{"formula": "RbKSn2O3", "sg": "R-3m", "case": "Sb incorporated on the Sn sublattice (SbSn), with 25% antimony and +1% equibiaxial strain parallel to (0001) in the ordered crystal's frame", "xc": "DFT (PBE)", "calculated largest gap near EF [eV]": 0.874, "calculated energy of the lowest unoccupied state relative to the highest occupied state [eV]": 0.000}
{"formula": "Na2NiAlF7 weberite", "expt.": "Na2NiAlF7 (phase not stated): ordered moment = 1.1 μB (for Ni, 4.2 K, neutron diffraction)", "xc": "r²SCANh", "calculated largest gap near EF [eV]": 5.357, "calculated energy of the lowest unoccupied state relative to the highest occupied state [eV]": 5.357, "maximum site-projected spin moment [μ_B]": 1.752}
{"formula": "ordered AlAs0.75Sb0.25", "sg": "Pmm2", "xc": "DFT (r2SCAN)", "calculated largest gap near EF [eV]": 1.155, "calculated energy of the lowest unoccupied state relative to the highest occupied state [eV]": 1.155}
{"formula": "rutile hafnia", "expt.": "HfO2 (monoclinic, P21/c): band gap = 6.0 eV (approximate)", "xc": "HSE06@PBE", "calculated largest gap near EF [eV]": 5.801, "calculated energy of the lowest unoccupied state relative to the highest occupied state [eV]": 5.801}
{"formula": "ordered Sn0.25Ge0.75S0.25Se0.75", "sg": "R3m", "xc": "hybrid DFT (HSE06)", "calculated largest gap near EF [eV]": 0.473, "calculated energy of the lowest unoccupied state relative to the highest occupied state [eV]": 0.473}
{"formula": "Ge3Si3N8", "sg": "P-6", "xc": "hybrid DFT (HSE06)", "calculated largest gap near EF [eV]": 4.684, "calculated energy of the lowest unoccupied state relative to the highest occupied state [eV]": 4.684}
{"formula": "AuAlAsBr", "sg": "Cc", "case": "Ga substituting for Al, 1 in 8", "xc": "HSE03", "calculated largest gap near EF [eV]": 1.949, "calculated energy of the lowest unoccupied state relative to the highest occupied state [eV]": 1.949}
{"formula": "ordered W0.75Mo0.25Se2", "sg": "Pmm2", "case": "S incorporated on the Se sublattice (SSe) (site 1 of 4), site fraction 1/16", "xc": "DFT (PBE)", "calculated largest gap near EF [eV]": 0.841, "calculated energy of the lowest unoccupied state relative to the highest occupied state [eV]": 0.841}
{"formula": "Sb2SSeTe", "case": "neutral vacancy on the Te sublattice (VTe) (3-fold site) in a sheet, 20 atoms per supercell", "xc": "PBE0@PBE", "calculated largest gap near EF [eV]": 1.295, "calculated energy of the lowest unoccupied state relative to the highest occupied state [eV]": 1.295}
{"formula": "PbGeO3", "sg": "C2/m", "case": "neutral Ne interstitial, 30-atom cell", "expt.": "PbGeO3 (phase not stated): optical gap = 3.94 eV (powder, nanostructure, flower-like microstructures of nanorods 100-300 nm wide, optical absorption edge)", "xc": "DFT (PBEsol)", "calculated largest gap near EF [eV]": 1.373, "calculated energy of the lowest unoccupied state relative to the highest occupied state [eV]": 1.373}
{"formula": "Li6ZnCl8", "sg": "Fm-3m", "case": "neutral F in an interstitial position (F(i)), 30 atoms per supercell", "xc": "DFT (PBE)", "calculated largest gap near EF [eV]": 3.218, "calculated energy of the lowest unoccupied state relative to the highest occupied state [eV]": 0.677}
{"formula": "Mg4AsBr3Cl2", "sg": "P31m", "case": "neutral Br antisite on the Cl site (BrCl), 30 atoms per supercell", "xc": "DFT (r2SCAN)", "calculated largest gap near EF [eV]": 2.660, "calculated energy of the lowest unoccupied state relative to the highest occupied state [eV]": 2.660}
{"formula": "ordered Al0.625In0.125Ga0.25P0.75As0.25", "sg": "P1", "case": "neutral vacancy on the P sublattice (VP) (site 3 of 6), 32 atoms per supercell", "xc": "r²SCAN+rVV10", "calculated largest gap near EF [eV]": 0.393, "calculated energy of the lowest unoccupied state relative to the highest occupied state [eV]": 0.000}
{"formula": "La3FeO6", "sg": "R3", "case": "P substituting for O (next to 1 Fe and 3 La), 1 in 18", "xc": "hybrid DFT (HSE06)", "calculated largest gap near EF [eV]": 1.477, "calculated energy of the lowest unoccupied state relative to the highest occupied state [eV]": 1.477, "total magnetization of the cell [μ_B]": 12, "maximum site-projected spin moment [μ_B]": 3.916}
{"formula": "GaP", "sg": "R-3m", "case": "neutral P-on-Ga antisite, under +0.75% of biaxial strain in the (0001) plane, 28-atom cell", "expt.": "undoped GaP (phase not stated): band gap = 2.26 eV (indirect, approximate)", "xc": "DFT (PBEsol)", "calculated largest gap near EF [eV]": 0.391, "calculated energy of the lowest unoccupied state relative to the highest occupied state [eV]": 0.131}
{"formula": "SiC7", "sg": "P-42m", "case": "under -1% of biaxial strain in the (001) plane", "xc": "MS2", "calculated largest gap near EF [eV]": 3.042, "calculated energy of the lowest unoccupied state relative to the highest occupied state [eV]": 3.042}
{"formula": "InGaAl2N4", "sg": "I-4", "case": "neutral Ga vacancy, 40-atom cell", "xc": "DFT (LDA)", "calculated largest gap near EF [eV]": 1.771, "calculated energy of the lowest unoccupied state relative to the highest occupied state [eV]": 0.183}
{"formula": "lithium arsenide", "sg": "Fm-3m", "case": "neutral vacancy on the Li sublattice (VLi) (next to 8 Li), 64 atoms per supercell", "xc": "DFT (PBE)", "calculated largest gap near EF [eV]": 1.181, "calculated energy of the lowest unoccupied state relative to the highest occupied state [eV]": 0.000}
{"formula": "ordered InGa0.5Al0.5O3", "sg": "R3", "xc": "PBE0@PBE", "calculated largest gap near EF [eV]": 4.476, "calculated energy of the lowest unoccupied state relative to the highest occupied state [eV]": 4.476}
{"formula": "zinc-blende GaSb", "sg": "F-43m", "case": "Al substituting for Ga, 1 in 27", "expt.": "undoped GaSb (zincblende, F-43m): band gap = 0.73 eV (300 K)", "xc": "r²SCAN+rVV10", "calculated largest gap near EF [eV]": 0.548, "calculated energy of the lowest unoccupied state relative to the highest occupied state [eV]": 0.548}
{"formula": "In5P3As2", "sg": "Cm", "expt.": "In5P3As2 (alloy, F-43m): band gap = 0.93 eV (film, 4 K, photoluminescence)", "xc": "DFT (r2SCAN)", "calculated largest gap near EF [eV]": 0.618, "calculated energy of the lowest unoccupied state relative to the highest occupied state [eV]": 0.618}
{"formula": "ordered ZnSe0.5S0.25Te0.25", "sg": "Pm", "case": "neutral S self-interstitial (S(i)), 32 atoms per supercell", "xc": "PBE+D4", "calculated largest gap near EF [eV]": 1.157, "calculated energy of the lowest unoccupied state relative to the highest occupied state [eV]": 1.157}
{"formula": "InPS4", "sg": "I-4", "case": "Zn incorporated on the In sublattice (ZnIn), site fraction 1/5", "expt.": "undoped InPS4 (I-4): band gap = 3.44 eV", "xc": "DFT (PBEsol)", "calculated largest gap near EF [eV]": 2.305, "calculated energy of the lowest unoccupied state relative to the highest occupied state [eV]": 0.000}
{"formula": "ordered Mg0.5Zn0.5O", "sg": "P3m1", "case": "neutral vacancy on the O sublattice (VO) (next to 4 Zn), 32 atoms per supercell", "expt.": "Mg0.5Zn0.5O (alloy): band gap = 4.5 eV (film)", "xc": "hybrid DFT (HSE06)", "calculated largest gap near EF [eV]": 3.155, "calculated energy of the lowest unoccupied state relative to the highest occupied state [eV]": 3.155}
{"formula": "BaScO2I", "sg": "Cmcm", "xc": "DFT (PBEsol)", "calculated largest gap near EF [eV]": 2.951, "calculated energy of the lowest unoccupied state relative to the highest occupied state [eV]": 2.951}
{"formula": "cubic lithium bismuthide", "case": "Te incorporated on the Bi sublattice (TeBi), site fraction 1/8", "expt.": "undoped Li3Bi (Fm-3m): band gap = 0.7 eV (thermal gap)", "xc": "AM05", "remark": "doubtful: the moment doesn't fit the electron count, so bands are partly filled on this k-mesh", "calculated largest gap near EF [eV]": 0.328, "calculated energy of the lowest unoccupied state relative to the highest occupied state [eV]": 0.000}
{"formula": "CdZn2S2Se", "sg": "P3m1", "xc": "hybrid DFT (HSE06)", "calculated largest gap near EF [eV]": 2.375, "calculated energy of the lowest unoccupied state relative to the highest occupied state [eV]": 2.375}
{"formula": "boron subphosphide", "sg": "R-3m", "expt.": "band gap = 3.3 eV (boron carbide type, 300 K, indirect, E perpendicular to c, optical absorption)", "xc": "WC", "calculated largest gap near EF [eV]": 2.483, "calculated energy of the lowest unoccupied state relative to the highest occupied state [eV]": 2.483}
{"formula": "chalcopyrite LiGaTe2", "sg": "I-42d", "expt.": "band gap = 2.41 eV (chalcopyrite, single crystal, 298 K)", "xc": "PBE0@PBE", "calculated largest gap near EF [eV]": 3.120, "calculated energy of the lowest unoccupied state relative to the highest occupied state [eV]": 3.120}
{"formula": "M-type lutetium tantalate", "case": "Ca incorporated on the Lu sublattice (CaLu), site fraction 1/4", "xc": "DFT (PBE)", "calculated largest gap near EF [eV]": 4.083, "calculated energy of the lowest unoccupied state relative to the highest occupied state [eV]": 0.000}
{"formula": "InGa5Te6", "sg": "Cm", "case": "neutral In antisite on the Ga site (InGa) (site 2 of 5), 36 atoms per supercell", "xc": "hybrid DFT (HSE06)", "calculated largest gap near EF [eV]": 1.154, "calculated energy of the lowest unoccupied state relative to the highest occupied state [eV]": 1.154}
{"formula": "ordered Si0.5Ge0.5", "sg": "Cm", "case": "neutral Ge antisite on the Si site (GeSi) (next to 3 Ge and 1 Si), 36 atoms per supercell", "expt.": "Si0.5Ge0.5 (alloy, amorphous): optical gap = 1.43 eV (film, hydrogenated a-Si,Ge:H, about 50 at.% Ge, magnetron sputtered, Tauc plot)", "xc": "hybrid DFT (HSE06)", "calculated largest gap near EF [eV]": 1.065, "calculated energy of the lowest unoccupied state relative to the highest occupied state [eV]": 1.065}